Calculated properties

crystal & symmetry & case & expt. & functional & remark & result \\
\hline
B3 magnesium selenide & - & - & - & PBEsol+D3(BJ) & - & Hill-averaged Poisson ratio 0.368; isotropic aggregate VP 4.628 km/s; vt (polycrystal) 2.115 km/s; Debye temperature from elastic constants 239.9 K \\
B2 MoW & Pm-3m & - & - & GGA-PBE & - & Hill-averaged Poisson ratio 0.296; isotropic aggregate VP 5.637 km/s; vt (polycrystal) 3.037 km/s; Debye temperature from elastic constants 400.7 K \\
CdS & F-43m & on the lattice of CdSe & unstrained CdS (P63mc): Poisson's ratio 0.38, longitudinal speed of sound 4.25 km/s (single crystal, low temperature, resonant Brillouin scattering); unstrained CdS (hexagonal, point group 6mm, P63mc): transverse speed of sound 1800 m/s, or 1.8 km/s (single crystal, shear mode); unstrained CdS (wurtzite, P63mc): Debye temperature 219 K (0 K) & r²SCAN & - & Hill-averaged Poisson ratio 0.254; isotropic aggregate VP 3.726 km/s; vt (polycrystal) 2.138 km/s; Debye temperature from elastic constants 230.2 K \\
Rb2WCl6 & Fm-3m, no. 225 & - & - & GGA-PBEsol & - & Hill-averaged Poisson ratio 0.269; isotropic aggregate VP 2.589 km/s; vt (polycrystal) 1.456 km/s; Debye temperature from elastic constants 161.6 K \\
CTiO4 & F-43m, no. 216 & - & - & GGA-PBE & - & Hill-averaged Poisson ratio 0.380; isotropic aggregate VP 9.292 km/s; vt (polycrystal) 4.090 km/s; Debye temperature from elastic constants 538.0 K \\
RbAu & Pm-3m & - & - & GGA-PBE & - & Hill-averaged Poisson ratio 0.207; isotropic aggregate VP 1.759 km/s; vt (polycrystal) 1.069 km/s; Debye temperature from elastic constants 106.6 K \\
TiCo2Hg & Fm-3m, no. 225 & - & - & GGA-PBE & - & Hill-averaged Poisson ratio 0.370; isotropic aggregate VP 4.644 km/s; vt (polycrystal) 2.107 km/s; Debye temperature from elastic constants 294.0 K \\
rock-salt scandium mononitride & - & - & Debye temperature 721 K & GGA-PBEsol & - & Hill-averaged Poisson ratio 0.188; isotropic aggregate VP 10.03 km/s; vt (polycrystal) 6.220 km/s; Debye temperature from elastic constants 913.1 K \\
yttrium monophosphide & Fm-3m, no. 225 & - & - & GGA-PBE & - & Hill-averaged Poisson ratio 0.218; isotropic aggregate VP 6.144 km/s; vt (polycrystal) 3.688 km/s; Debye temperature from elastic constants 428.3 K \\
cubic calcium titanium oxide & Pm-3m, no. 221 & - & CaTiO3 (Pnma): Debye temperature 750 K; CaTiO3 (perovskite, Pnma): Poisson's ratio 0.25, longitudinal speed of sound 8.84 km/s (isotropic aggregate value), transverse speed of sound 5.07 km/s (isotropic aggregate) & r²SCAN & - & Hill-averaged Poisson ratio 0.252; isotropic aggregate VP 9.442 km/s; vt (polycrystal) 5.440 km/s; Debye temperature from elastic constants 796.7 K \\
cadmium telluride & - & - & Poisson's ratio 0.41 (zincblende), longitudinal speed of sound 3.08 km/s, transverse speed of sound 1.7 km/s (zincblende, 300 K), Debye temperature 158 K & r²SCAN & - & Hill-averaged Poisson ratio 0.343; isotropic aggregate VP 3.250 km/s; vt (polycrystal) 1.591 km/s; Debye temperature from elastic constants 162.7 K \\
Cs2NaFeF6 & Fm-3m, no. 225 & - & - & DFT-LDA & - & Hill-averaged Poisson ratio 0.287; isotropic aggregate VP 4.238 km/s; vt (polycrystal) 2.315 km/s; Debye temperature from elastic constants 309.9 K \\
Sr2TiMnO6 & Fm-3m, no. 225 & - & - & GGA-PBEsol & not the ground state & Hill-averaged Poisson ratio 0.241; isotropic aggregate VP 7.935 km/s; vt (polycrystal) 4.638 km/s; Debye temperature from elastic constants 683.2 K \\
SnSi7 & P-43m & - & - & r²SCAN & - & Hill-averaged Poisson ratio 0.220; Vickers hardness (empirical model) 8.985 GPa; isotropic aggregate VP 7.426 km/s; vt (polycrystal) 4.450 km/s; Debye temperature from elastic constants 524.9 K \\
gallium(III) arsenide & - & - & Poisson's ratio 0.24, Knoop hardness 750 kgf/mm² (300 K), longitudinal speed of sound 5.12 km/s, transverse speed of sound 3.35 km/s (single crystal, 300 K, piezoelectrically active shear mode), Debye temperature 345 K (calorimetric, low-temperature T^3 limit of the heat capacity) & DFT-LDA & - & Hill-averaged Poisson ratio 0.244; Vickers hardness (empirical model) 6.935 GPa; isotropic aggregate VP 4.984 km/s; vt (polycrystal) 2.899 km/s; Debye temperature from elastic constants 341.9 K \\
B3 silver(I) chloride & - & - & AgCl (phase not stated): Debye temperature 183 K (100 to 300 K, calorimetric, chosen to fit specific heat at 100-300 K); AgCl (rock salt, Fm-3m): Poisson's ratio 0.415 (293 K, Hill average of single-crystal constants, ultrasonic pulse), longitudinal speed of sound 3.132 km/s (293 K, Hill average of single-crystal constants, ultrasonic pulse), transverse speed of sound 1.206 km/s (300 K, Hill average of single-crystal constants, ultrasonic pulse) & GFN1-xTB (tight binding) & - & Hill-averaged Poisson ratio 0.436; isotropic aggregate VP 3.363 km/s; vt (polycrystal) 1.129 km/s; Debye temperature from elastic constants 126.4 K \\
PbSiO3 & Pm-3m & - & - & r²SCAN & - & Hill-averaged Poisson ratio 0.252; isotropic aggregate VP 6.746 km/s; vt (polycrystal) 3.887 km/s; Debye temperature from elastic constants 594.4 K \\
cubic SrZrO3 & Pm-3m & - & SrZrO3 (Pnma): Poisson's ratio 0.25 & GGA-PBEsol & - & Hill-averaged Poisson ratio 0.259; isotropic aggregate VP 7.373 km/s; vt (polycrystal) 4.205 km/s; Debye temperature from elastic constants 576.0 K \\
BaSrHf2O6 & Fm-3m, no. 225 & - & - & GGA-PBEsol & - & Hill-averaged Poisson ratio 0.245; isotropic aggregate VP 6.319 km/s; vt (polycrystal) 3.673 km/s; Debye temperature from elastic constants 502.8 K \\
zinc tungstate & F-43m, no. 216 & - & - & GGA-PBEsol & - & Hill-averaged Poisson ratio 0.424; isotropic aggregate VP 4.937 km/s; vt (polycrystal) 1.798 km/s; Debye temperature from elastic constants 205.5 K \\
aluminum antimonide & - & in the GaSb lattice & unstrained AlSb (F-43m): Poisson's ratio 0.268 (isotropic average of measured elastic constants), longitudinal speed of sound 4.85 km/s (298 K), transverse speed of sound 2.84 km/s, Debye temperature 292 K (referred to 0 K) & GGA-PBE & - & Hill-averaged Poisson ratio 0.263; isotropic aggregate VP 4.673 km/s; vt (polycrystal) 2.649 km/s; Debye temperature from elastic constants 282.2 K \\
Al2PdAu & Fm-3m, no. 225 & - & - & DFT-LDA & doubtful & Hill-averaged Poisson ratio 0.396 \\
ZrV3N4 & Pm-3m & - & - & r²SCAN & - & Hill-averaged Poisson ratio 0.258; isotropic aggregate VP 9.077 km/s; vt (polycrystal) 5.182 km/s; Debye temperature from elastic constants 805.4 K \\
rock-salt strontium sulphide & - & - & - & GGA-PBE & - & Hill-averaged Poisson ratio 0.221; isotropic aggregate VP 5.079 km/s; vt (polycrystal) 3.039 km/s; Debye temperature from elastic constants 329.8 K \\
Nb3VC4 & Pm-3m, no. 221 & - & - & GGA-PBEsol & - & Hill-averaged Poisson ratio 0.216; isotropic aggregate VP 9.088 km/s; vt (polycrystal) 5.470 km/s; Debye temperature from elastic constants 821.7 K \\
MgW2 & Fd-3m & - & - & PW91 & - & Hill-averaged Poisson ratio 0.327; isotropic aggregate VP 4.697 km/s; vt (polycrystal) 2.380 km/s; Debye temperature from elastic constants 301.0 K \\
ordered Ge0.5Sn0.5O2 & F-43m, no. 216 & - & - & r²SCAN & - & Hill-averaged Poisson ratio 0.405; isotropic aggregate VP 6.773 km/s; vt (polycrystal) 2.707 km/s; Debye temperature from elastic constants 313.5 K \\
tin(IV) sulfide & Fd-3m, no. 227 & - & - & r2SCAN+rVV10 & - & Hill-averaged Poisson ratio 0.232; isotropic aggregate VP 4.545 km/s; vt (polycrystal) 2.686 km/s; Debye temperature from elastic constants 310.9 K \\
full-Heusler TaFe2Al & Fm-3m, no. 225 & - & - & GGA-PBE & - & Hill-averaged Poisson ratio 0.239; isotropic aggregate VP 6.315 km/s; vt (polycrystal) 3.696 km/s; Debye temperature from elastic constants 519.3 K \\
barium iridate & Pm-3m, no. 221 & - & BaIrO3 (3C): Debye temperature 335 K (calorimetric, low-temperature specific heat) & GGA-PBEsol & - & Hill-averaged Poisson ratio 0.334; isotropic aggregate VP 5.330 km/s; vt (polycrystal) 2.661 km/s; Debye temperature from elastic constants 378.8 K \\
Ti3InN4 & Pm-3m, no. 221 & - & - & GGA-PBE & - & Hill-averaged Poisson ratio 0.255; isotropic aggregate VP 8.254 km/s; vt (polycrystal) 4.733 km/s; Debye temperature from elastic constants 714.5 K \\
cubic Laves phase LaAl2 & Fd-3m & - & Debye temperature 352 K (calorimetric, low-temperature heat capacity) & GGA-PBE & - & Hill-averaged Poisson ratio 0.217; isotropic aggregate VP 5.226 km/s; vt (polycrystal) 3.142 km/s; Debye temperature from elastic constants 366.0 K \\